compound, space group, case, theory, remark, result, experimental value
I8BrCl3, P1, -, rVV10, -, modulus of rigidity (Hill average) 4.09 GPa; Hill Young's modulus EH 11.13 GPa; highest Γ-point phonon frequency of the simulation cell 227.9 cm-1; formation energy referenced to the C2 phases of I2Br and I2Cl 0.335 meV/atom; νH 0.360, -
Si13C, I-4m2, -, PET-OMat-S (machine-learned potential), -, E_f 0.12 eV atom⁻¹, -
TiTa2Al4, I4/mmm, -, HSE06, -, modulus of rigidity (Hill average) 94.87 GPa; Hill Young's modulus EH 232.5 GPa; stiffness matrix element C11 233.9 GPa; stiffness matrix element C12 107.1 GPa; stiffness matrix element C13 77.85 GPa; stiffness matrix element C33 276.3 GPa, -
AgRbK2OI2, I4mm, -, HSE06, -, E_f -1.15 eV atom⁻¹, -
ordered Hf0.75Zr0.25Pb2, Cm, -, PBEsol, -, volume per atom 24.5 Å3/atom, -
Cd3Zn3S5Se, P3m1, -, r2SCAN, -, lattice parameter a 4.003 Å; lattice parameter c 19.82 Å; volumetric mass density 4.664 g/cc; mean nearest-neighbour distance 2.395 Å, -
PbHgBr2I2, C2/m, -, HSE06+D3(BJ), -, "calculated direct gap Eg,dir 2.645 eV; mh* (harmonic average over directions) 0.585 m0", -
ordered Mg0.25Zn0.75S, P-43m, -, evGW0@PBEsol, -, "calculated direct gap Eg,dir 3.726 eV", "Mg0.25Zn0.75S (alloy, P63mc): band gap = 3.95 eV (film, 300 K, optical transmission)"
Y2InN, C2/m, -, AM05, -, density of electronic states g(E) within roughly 0.4 eV on either side of the Fermi level 0.582 states/eV per atom, -
delta-WN, P-6m2, +3.6% shear strain between [1-100] and [11-20], PBEsol, -, density of electronic states g(E) within roughly 0.2 eV on either side of the Fermi level 0.501 states/eV per atom; average Fermi velocity 7.222 10⁵ m/s; elastic strain energy 10.38 meV/atom; τ 9.011 GPa, -
Sc2SbBi, P6_3/mmc, -, LDA, without LO-TO splitting, highest Γ-point phonon frequency 251 cm-1, -
Mg2CuAlSe4, I-42m, -, AM05, -, bulk modulus 56 GPa, -
Pd2PtCu, P4/mmm, -, r2SCAN, -, volumetric mass density 13.80 g/cc; mean nearest-neighbour distance 2.646 Å; lattice parameter a 2.736 Å; lattice parameter c 7.576 Å; average distance from the Cu site to its 12 nearest neighbors 2.656 Å, -
Au3Mn2, I4/mmm, -, SevenNet-0 (machine-learned potential), not the ground state; without LO-TO splitting, highest Γ-point phonon frequency 176 cm-1, -
SrCaMgAsP, Cmc2_1, -, PET-OMat-S+D3(BJ) (machine-learned potential), -, modulus of rigidity (Hill average) 34.04 GPa; Hill Young's modulus EH 82.44 GPa; highest Γ-point phonon frequency of the simulation cell 313.3 cm-1; formation energy referenced to the Cmc21 phases of SrCaMgP2 and SrCaMgAs2 0.059 meV/atom; νH 0.211; longitudinal acoustic velocity (polycrystalline average) 5.168 km/s, -
Ag, Fm-3m, -1.5% biaxial strain in the (111) plane, PET-MAD-S 1.6 (machine-learned potential), -, volume per atom 17.1 Å3/atom, unstrained Ag (Fm-3m): volume = 16.87 Å³/atom (diffraction)